DFT results

With PBEsol, we obtain for MgNbIrZn (space group F-43m) a volume per atom of 15.4 A^3/atom.

With PBEsol, we obtain for Hf2Ti3VN6 (space group P-3m1) a mean density of states in a window of roughly ±0.4 eV centred on E_F of 0.487 states/eV per atom, a polycrystalline shear modulus in the Voigt-Reuss-Hill approximation of 177.1 GPa, an E_Hill of 441.6 GPa, an elastic stiffness coefficient c11 of 503.2 GPa, an elastic stiffness coefficient c12 of 160.4 GPa and an elastic stiffness coefficient c13 of 202.2 GPa.

With r²SCAN-L, we obtain for CdLaYAl (space group F-43m) a volume per atom of 26.9 A^3/atom.

With GAM, we obtain for chalcopyrite CdGeAs2 (space group I-42d) (remark: without LO-TO splitting) a highest-frequency Γ mode without LO–TO splitting of 234 cm^-1. When it is measured, the highest zone-centre phonon is 274 cm⁻¹ (at room temperature, by Raman scattering, on a slice of an ingot).

Calculations on HfPdGa (space group P-6m2) with PET-OMAD-S (machine-learned potential) yield a volume per atom of 16.7 A^3/atom. As measured, HfPdGa (P-62c) has a volume of 16.99 Å³/atom (293 K, diffraction).

Calculations on AgTaCl6 (space group R-3) with HSE06 (remark: without LO-TO splitting) yield a highest-frequency Γ mode without LO–TO splitting of 380 cm^-1.

Calculations on Mg2NF (space group R-3m) with MVS yield a computed E_g of 1.55 eV.

With PBEsol, we obtain for ordered Sr0.5Ca0.5Ag (space group P4/mmm) an elastic stiffness coefficient c33 of 60.36 GPa, an elastic stiffness coefficient c44 of 18.61 GPa, an isotropically averaged Drude plasma energy of 5.552 eV, a Drude ħω_p (ab-plane component) of 5.505 eV, a Drude plasma energy ħω_p along the c axis of 5.644 eV and a ρ_0λ averaged over transport directions of 11.05 10⁻¹⁶ Ω m².

Calculations on CsSiS3 (space group P-1) (uniaxial ε_[100] = +1.5%, ε_⊥ = 0) with r²SCAN0 yield a computed E_g (direct) of 4.447 eV.

Calculations on BaNb2O6 (space group C2/m) with evGW0@PBEsol yield a computed E_g (direct) of 5.998 eV. Experiment gives BaNb2O6 (C2221) a band gap of 3.84 eV (powder, diffuse reflectance).

With r2SCAN, we obtain for MgPd4Zn2Ga (space group P4/mmm) a volume per atom of 14.4 A^3/atom.

Calculations on CaScNi2As2 (space group P-3m1) with vdW-DF-C09 (remark: doubtful: it includes the strain energy of another functional's geometry) yield a formation energy of -0.91 eV/atom.

With PET-MAD-S 1.6 (machine-learned potential), we obtain for CsPN2 (space group Fd-3m) a wavenumber of the lowest-lying optical phonon at the Brillouin zone centre (negative if imaginary) of 160.9 cm^-1.

Calculations on MnZn3Te4 (space group P-42m) ((110) in-plane biaxial strain of -0.8%) with HSE06 yield an ω_max(Γ) of the simulation cell of 210.9 cm^-1, a max. atomic spin moment m_s of 4.592 μ_B, an energy relative to the unstrained structure of 0.985 meV per atom and a direction-averaged in-plane stress σ_ip (positive for tension) of -0.664 GPa.

Calculations on TaNb2Ru3Ni3Cu3 (space group P-1) with PBEsol yield a computed E_g of 0.00 eV.

With PBEsol, we obtain for MgCdZn4Te6 (space group Pmm2) (remark: doubtful) a total (electronic + ionic) dielectric constant of 11.0.